First-principles data

rVV10 gives CoGe2I6 (C2/m, #12) a softest optical mode frequency at q = 0 (negative if unstable) of 29.83 cm-1.
PET-OMat-S (machine-learned potential) predicts that TaRu3 (Pm-3m) has a mean atomic volume of 14.8 Å3/atom.
rMS-RPBEl gives C49-titanium disilicide (+4.5% uniaxial strain along [001]) a mean atomic volume of 14.6 Å3/atom. In the lab, unstrained TiSi2 (Fddd) shows a volume of 14.14 Å³/atom (diffraction).
TM gives In3Ga (Pm-3m, #221) (remark: doubtful: the k-mesh, or the interpolation on it, may be too coarse) a mean density of states in a window of roughly ±0.2 eV centred on EF of 0.503 states/eV per atom and a Fermi-surface average of vF of 11.56 10⁵ m/s.
GGA-PBEsol predicts that Pd3Si (C2/m, #12) has a polycrystalline transverse sound velocity of 2.391 km/s and an elastic Debye temperature θD of 331.9 K.
PBEsol+D3(BJ) predicts that wurtzite AlN (P63mc) (+4.5% shear strain between [1-100] and [11-20]) has a strain energy of 7.638 meV atom⁻¹ and a shear component of the stress tensor of 5.257 GPa.
r²SCAN predicts that Sr2SnPbSi (Pm, #6) (+2.4% biaxial strain in the (010) plane, other dimensions held) has an average nearest-neighbor distance of 3.002 Å, a shortest Pb–X distance (X in the first shell) of 2.739 Å and a distance from lead to the furthest atom in its first coordination sphere of 2.740 Å.
SOGGA predicts that Pd2AuAl3 (P4/mmm, #123) has a formation energy per atom of -0.72 eV/atom.
GGA-PBEsol gives LiAg2SbS4 (I-4, #82) (+0.5% uniaxial strain along [110]) a mean atomic volume of 22.6 Å3/atom.
HSE06 gives ScAgCuZn (F-43m, #216) a calculated Eg of 0.00 eV.
GGA-PBEsol gives Ti2N2O (C2/m) a mean atomic volume of 10.7 Å3/atom.
PET-MAD-S 1.6 (machine-learned potential) predicts that Nb5Pt3 (Cmmm, #65) (remark: doubtful: it relaxed to a cell whose proportions differ from the given one's by over 8%) has a bulk modulus K of 187 GPa.
GGA-PBEsol predicts that AgBa2ReO6 (Fm-3m, #225) (remark: doubtful: two programs disagree under PBEsol) has a calculated Eg of 0.64 eV.
GGA-PBEsol predicts that AgHg2InS4 (I-42m) (+1% uniaxial strain along [001]) has a mean atomic volume of 24.6 Å3/atom.
HSE06 predicts that Cs2CaZn2Se3S (Cm) has a softest optical mode frequency at q = 0 (negative if unstable) of 43.01 cm-1.
GGA-PBEsol predicts that Y2AlGaO4S2 (I4mm, #107) has a bulk modulus K of 120 GPa.
LDA gives CsGaSe2 (C2) (remark: doubtful) a directional harmonic mean hole mass ⟨1/mh*⟩⁻¹ of 0.709 m₀.
optB86b-vdW predicts that Sc4SbGaN2 (P-6m2, #187) has a mean density of states in a window of roughly ±0.2 eV centred on EF of 0.463 states/eV per atom.
GGA-PBEsol gives Cd4Se2STe (Cmmm, #65) a bulk modulus K of 68 GPa.
WC gives Cs2MnF2Cl4 (I4/mmm, #139) a CBM effective mass of 1.29 m₀.
HSE12 gives Rh2As (Fm-3m) a mean density of states in a window of roughly ±0.2 eV centred on EF of 0.241 states/eV per atom and a Fermi-surface average of vF of 11.82 10⁵ m/s.
r²SCAN predicts that CdSc2In (C2/m, #12) has a mean atomic volume of 22.1 Å3/atom.
r²SCAN predicts that SrGaSi (I4_1md, #109) has a mean density of states in a window of roughly ±0.2 eV centred on EF of 0.390 states/eV per atom, a free-carrier plasma energy averaged over all directions of 4.151 eV, a bare in-plane plasma frequency ωp,ab of 4.272 eV, an ωp ∥ c of 3.897 eV, a ρ0λ averaged over transport directions of 18.12 10⁻¹⁶ Ω m² and a basal-plane ρλ of 17.25 10⁻¹⁶ Ω m².
PET-OMAD-S (machine-learned potential) predicts that Ta3TiV2N6 (P-6, #174) has an elastic stiffness c44 of 175.9 GPa, a Poisson's ratio (Hill) of 0.254, an aggregate compressional wave velocity VP of 6.868 km/s, a polycrystalline transverse sound velocity of 3.947 km/s and an elastic Debye temperature θD of 599.8 K.